Computed values

MnPS3 (manganese phosphorus trisulfide) (#12) (+1.8% shear strain between [010] and [100]) was studied in rev-vdW-DF2, where its mean distance to the nearest neighbour equals 2.147 Å, its shortest distance from Mn to its first shell of neighbours equals 2.559 Å and its longest distance from Mn to its first shell of neighbours equals 2.584 Å. β-Fe2PO5 (I41/amd) (-1% uniaxial strain along [110]) was studied in r2SCAN meta-GGA, where its volume equals 11.1 Å³ per atom. In experiments on unstrained Fe2PO5 (I41/amd), the volume is 11.08 Å³/atom (293 K, diffraction). ordered AlSe0.75S0.25 (#156) was studied in PET-OMAD-S+D3(BJ) (machine-learned potential) (remark: without LO-TO splitting), where its top optical phonon equals 469 cm⁻¹. TlAuNAs (#160) (at 3 GPa) was studied in DFT (PBEsol), where its density of states at the Fermi level equals 0.486 states/eV per atom and its mean Fermi velocity equals 6.702 10⁵ m/s. Within DFT (PBE), MgMnTe2 (#115) is found to have a calculated band gap of 1.74 eV. ε-titanium hydride (#139) (+0.5% biaxial strain in the (110) plane) was studied in DFT-LDA, where its density of states within about 0.2 eV of the Fermi level equals 0.456 states/eV per atom, its mean Fermi velocity equals 2.127 10⁵ m/s, its energy relative to the unstrained cell equals 0.174 meV/atom and its mean in-plane stress, positive in tension equals 0.202 GPa. Within DFT (PBEsol), Na2Zn2CSe (P4mm) (+1.2% uniaxial strain along [001]) is found to have a hole mass (harmonic mean over directions) of 0.694 m_e, an energy relative to the unstrained cell of -0.007 meV/atom and a uniaxial stress, positive in tension of 0.444 GPa. Within CHGNet 0.3.0 (machine-learned potential), rock-salt neodymium monosulfide (+1.2% uniaxial strain along [001]) (remark: without LO-TO splitting) is found to have a top optical phonon of 179 cm⁻¹. bulk Janus 3R-MoSSe (-2% biaxial strain in the (0001) plane) was studied in PBE+D3(BJ), where its strain normal to the (0001) plane equals 1.157 %. Within rigid-ion Morse (force field), tetragonal barium titanate (-2% biaxial strain in the (110) plane) (remark: doubtful) is found to have a volume of 12.5 Å³ per atom. In the lab, unstrained BaTiO3 (P4mm) shows a volume of 12.85 Å³/atom (diffraction). Eu2PtNi4B3 (P4/mbm) was studied in PBE+U, where its volume equals 15.4 Å³ per atom. Within DFT-LDA, Ga7CCl12 (#148) (at 4 GPa) is found to have a volume of 18.3 Å³ per atom. Within DFT (PBEsol), GaB2N2P (P3m1) is found to have a bulk modulus of 209 GPa. Within TPSS, LiGeSi (R3m) is found to have a calculated band gap of 0.00 eV. Mg2ScTa (Pmm2) was studied in DFT (PBEsol), where its density of states within about 0.2 eV of the Fermi level equals 0.966 states/eV per atom. Within r2SCAN+rVV10, ordered Mg2Hf0.5Zr0.5O4 (#12) is found to have an energy of formation of -3.28 eV per atom. Within rSCAN, Li8ZrO6 (#148) (remark: doubtful) is found to have a mean electron mass of 1.90 electron masses. Within PET-OMAD-S (machine-learned potential), PbZnS2 (#140) is found to have a volume of 20.2 Å³ per atom. ordered Sn0.5Si1.5GeC (#8) was studied in DFT-LDA, where its calculated band gap equals 0.00 eV. Zr12MnCoTe4 (P-62m) (+2% biaxial strain in the (0001) plane) was studied in SevenNet-0 (machine-learned potential), where its energy relative to the unstrained cell equals 7.050 meV/atom and its mean in-plane stress, positive in tension equals 2.614 GPa. Within r2SCAN meta-GGA, δ-AuSn (#194) is found to have a volume of 23.0 Å³ per atom. Experiment gives AuSn (P63/mmc) a volume of 22.35 Å³/atom (diffraction). GaAl2N3 (C222) (+3% biaxial strain in the (100) plane, other dimensions held) was studied in PET-OMat-S (machine-learned potential), where its energy relative to the unstrained cell equals 24.28 meV/atom and its mean in-plane stress, positive in tension equals 11.04 GPa. Within DFT-LDA, MgZnCu (#74) (+1.2% uniaxial strain along [100]) is found to have a longest distance from Mg to its first shell of neighbours of 3.048 Å. La3CoO6 (#36) was studied in PBE+U, where its net moment equals 0.40 μB per atom. Li2O (lithium oxide) (#225) was studied in DFT (PBE) (remark: without LO-TO splitting), where its top optical phonon equals 522 cm⁻¹. In experiments on it, the highest zone-centre phonon is 520 cm⁻¹ (antifluorite, powder, Raman spectroscopy). Within r2SCAN+rVV10, SnS (tin monosulfide) (#129) (remark: without LO-TO splitting) is found to have a top optical phonon of 218 cm⁻¹. Within DFT (PBE), TiTaRu2 (#123) (+1% biaxial strain in the (001) plane) (remark: doubtful: the average over energy may be far from the value at the Fermi level itself, and can even change the other way) is found to have a density of states within about 0.2 eV of the Fermi level of 0.828 states/eV per atom. rock-salt lanthanum arsenide (#225) was studied in DFT (PBE), where its volume equals 29.8 Å³ per atom. When it is measured, the volume is 28.72 Å³/atom (diffraction). ordered Ge0.625Si0.375 (#156) (+3% biaxial strain in the (0001) plane) was studied in DFT (PBE) (remark: doubtful), where its energy relative to the unstrained cell equals 20.43 meV/atom. ordered Mg0.5Zn0.5O (#156) (+1% biaxial strain in the (0001) plane) was studied in DFT-LDA, where its lattice constant a equals 3.259 Å, its lattice constant c equals 15.06 Å, its density equals 4.373 g/cm³, its mean distance to the nearest neighbour equals 1.958 Å, its shortest distance from Zn to its first shell of neighbours equals 1.959 Å and its longest distance from Zn to its first shell of neighbours equals 1.979 Å. Within DFT-LDA, YAlIn2N4 (#25) (remark: doubtful: it includes the strain energy of another functional's geometry) is found to have an energy of formation of -0.78 eV per atom. Within DFT (PBE), RbCdF3 (rubidium cadmium fluoride) (#221) (-1.5% biaxial strain in the (110) plane) is found to have an energy relative to the unstrained cell of 2.654 meV/atom and a mean in-plane stress, positive in tension of -1.359 GPa.